Computed values

HfTiSe4 (C2/c) by r2SCAN+rVV10 → volume 23.7 Å³ per atom
MoSiB4 (P6/mmm) by OFR2 → volume 9.0 Å³ per atom
zinc blende CaTe by GGA-PBEsol → volume 43.2 Å³ per atom [lab value: CaTe (Fm-3m): volume 31.93 Å³/atom (diffraction)]
Ti2PdPtGe2 (P-4m2) by BEEF-vdW → volume 18.0 Å³ per atom
Sc2PN (P4/mmm) by r²SCAN → volume 15.2 Å³ per atom
Hg4MgZnSe4Te2 (C222) by GAM → volume 32.5 Å³ per atom
In2GeS (I-42d) by BEEF-vdW → volume 29.7 Å³ per atom
CuAlSe2 (P42/m), biaxially strained by +2.25% in the (001) plane by r2SCAN+rVV10 → volume 26.0 Å³ per atom [lab value: unstrained CuAlSe2 (I-42d): volume 21.54 Å³/atom (diffraction)]
Ge3Si6C (Cm) by HSE → volume 18.7 Å³ per atom
Ti2NbC2Si (P63mc) by PET-OMAD-S (machine-learned potential) → volume 12.1 Å³ per atom
TiSn3S6Te2 (P3m1), under uniaxial strain of -4.5% in the [11-20] direction by HSE06+D3(BJ) → volume 22.2 Å³ per atom
Sr2AlO4 (I4/mmm) by GGA-PBEsol → volume 12.6 Å³ per atom
cubic SrSi2 by PET-OMAD-S (machine-learned potential) → volume 22.8 Å³ per atom [lab value: volume 23.26 Å³/atom (diffraction)]
ScRbO2 (R-3m) by GGA-PBEsol → volume 14.4 Å³ per atom [lab value: ScRbO2 (P63/mmc): volume 14.63 Å³/atom (diffraction)]
GaSnSe3 (P-31m) by DFT-LDA → volume 24.9 Å³ per atom
CuSb2 (Pnnm) by MS-B86bl → volume 22.7 Å³ per atom
Ag2CdPbTe4 (I-42m) by HSEsol → volume 33.4 Å³ per atom
VTaCSe2 (P3m1) by r2SCAN+D3(BJ) → volume 16.0 Å³ per atom
TaNbN2 (Pmma) by r²SCAN → volume 10.6 Å³ per atom
NbMoGe2 (P3m1) by HSE → volume 16.3 Å³ per atom
Ba3Ti2O7 (Fmm2) by rigid-ion Morse (force field) (remark: doubtful) → volume 14.3 Å³ per atom
RuAl7 (Pmmm) by DFT-LDA → volume 15.0 Å³ per atom
Ta2NbRu6Pt3 (C2/m), P = 2 GPa by SevenNet-0 (machine-learned potential) → volume 15.1 Å³ per atom
RbLiZnS2 (C2/c), biaxially strained by +1.5% in the (100) plane by PET-MAD-S 1.6 (machine-learned potential) → volume 22.7 Å³ per atom
TaRhCoZn (I-4m2), at 20 GPa by HSE → volume 12.6 Å³ per atom
HfWSi2C4 (P3m1) by BLYP → volume 13.0 Å³ per atom
RhPt (P4/mmm) by rVV10 → volume 15.4 Å³ per atom
Ti3Zn2Ga (P-3m1) by PET-OMat-S (machine-learned potential) → volume 15.6 Å³ per atom
Mg2GeO4 (Cmc21), P = 5 GPa by r²SCAN → volume 9.1 Å³ per atom [lab value: Mg2GeO4 (Fd-3m) at ambient pressure: volume 10.01 Å³/atom (diffraction)]
Cs2CdSe2 (Ibam) by MACE-MPA-0 (machine-learned potential) → volume 40.0 Å³ per atom
alpha-PbO2-type GeO2 (Pbcn) by HSE → volume 9.1 Å³ per atom [lab value: GeO2 (P42/mnm): volume 9.22 Å³/atom (diffraction)]
K6B2AsP3 (P1) by BEEF-vdW → volume 30.8 Å³ per atom